Computed values

- AgZn₇Pt (Fmm2, #42): MACE-MPA-0 (machine-learned potential) volume 14.9 Å³/atom
- NbCaBa₂O₆ (C2/m, #12): SevenNet-0 (machine-learned potential) volume 15.9 Å³/atom
- fergusonite YNbO4 (C2/c), -1.5% biaxial strain in the (010) plane: CHGNet 0.3.0 (machine-learned potential) volume 12.6 Å³/atom [measured: unstrained YNbO4 (C2/c): volume = 12.36 Å³/atom (diffraction)]
- TaAl₂PO₈ (Cmmm, #65), at p = 6 GPa: HSE06 hybrid DFT volume 8.9 Å³/atom